Within DFT-HSE06, the (001) face of As<sub>2</sub>CuMg<sub>2</sub>O<sub>8</sub> [P-1, #2] (6.2 Å thick film) is found to have an electron affinity χ of 4.95 eV.

The (110) face of CsCl-type AgSc (7.2 Å thick film) was studied in DFT (LDA), where its density of states within about 0.2 eV of the Fermi energy equals 1.226 states/eV per atom.

The (100) face of CaMnFeGe<sub>2</sub> (calcium manganese iron germanide) [I-4m2, #119] (5.8 Å thick film) was studied in PBEsol+DMFT, where its largest local d moment surviving at long times in the paramagnet equals 3.171 μB and its largest instantaneous d-shell magnetic moment equals 3.380 μB.

Within TPSS, the (001) face of GeRu<sub>2</sub>Si [P2<sub>1</sub>, #4] (14.3 Å thick film) is found to have a workfunction of 4.47 eV.

A neutral mercury-site vacancy (VHg) (site 2 of 2) in Hg<sub>3</sub>Zn<sub>5</sub>Te<sub>8</sub> (mercury zinc telluride) [Cm, #8] (32-atom supercell, elemental reference states) was studied in r2SCAN+SOC (remark: doubtful: it includes the strain energy of another functional's geometry), where its defect formation enthalpy ΔH<sub>f</sub> equals 1.47 eV.

WAlO<sub>4</sub> (tungsten aluminum oxide) [Cmmm, #65] was studied in PET-OMat-S (machine-learned potential) (remark: doubtful: it relaxed to a cell whose proportions differ from the given one's by over 8%), where its volume per atom equals 10.6 Å^3/atom. Experiment gives WAlO4 (C2/m) a volume of 9.78 Å³/atom (diffraction).

Antimony incorporated on the tantalum sublattice (SbTa) in TaAs (tantalum arsenide) [I4<sub>1</sub>md, #109] (on 1 of 18 sublattice sites) was studied in PET-OMat-S (machine-learned potential), where its energy of substitution equals 3.60 eV.

Within MACE-MPA-0 (machine-learned potential), zirconium incorporated on the hafnium sublattice (ZrHf) in Hf<sub>2</sub>Co<sub>6</sub>B (hafnium cobalt boride) [P4/mmm, #123] (on 1 of 8 sublattice sites) is found to have an energy of substitution of 0.25 eV.

Within HISS, the (11-20) face of Ca-La-Pt-In compound CaLaPt<sub>4</sub>In<sub>2</sub> [P-6m2, #187] (6.9 Å thick film) (remark: doubtful) is found to have a density of states within about 0.2 eV of the Fermi energy of 0.272 states/eV per atom.

the Rh-Co-Pt compound RhCo<sub>6</sub>Pt [P4/mmm, #123] was studied in PBEsol+DMFT, where its largest local d moment surviving at long times in the paramagnet equals 0.796 μB, its largest instantaneous d-shell magnetic moment equals 1.650 μB and its quasiparticle mass renormalization equals 2.144.

Within DFT (LDA), iron incorporated on the cobalt sublattice (FeCo) in Y-Co-Ga compound YCoGa<sub>5</sub> [P4/mmm, #123] (on 1 of 4 sublattice sites) is found to have a density of states within about 0.4 eV of the Fermi energy of 0.346 states/eV per atom.

Within DFT-HSE06, the (11-20) surface of AuCoS2 [P63/mmc] (5.0 Å film) is found to have an IP of 5.98 eV.

Neutral platinum on the aluminum site (PtAl) in Ru-Pt-Ni-Al compound RuPtNi<sub>2</sub>Al<sub>4</sub> [P4/mmm, #123] (32 atoms/cell) was studied in DFT-HSE06, where its density of states within about 0.4 eV of the Fermi energy equals 0.268 states/eV per atom.

Within N12, a thin (11-20)-oriented layer of Ir-Rh-Ni-Al compound IrRhNi<sub>2</sub>Al<sub>4</sub> (film thickness ~8 Å, {110}-oriented with respect to the parent cubic axes, Ag in place of the outermost Al) is found to have a workfunction of 4.43 eV.

The (100) face of ZrTiAs (zirconium titanium arsenide) [I4/mmm, #139] (3.7 Å thick film) was studied in HISS, where its density of states within about 0.2 eV of the Fermi energy equals 0.861 states/eV per atom.

Within DFT-r2SCAN, the Co-Ni-Cu compound CoNi<sub>4</sub>Cu<sub>5</sub> [C2/m, #12] is found to have a net spin moment of 0.37 Bohr magnetons per atom.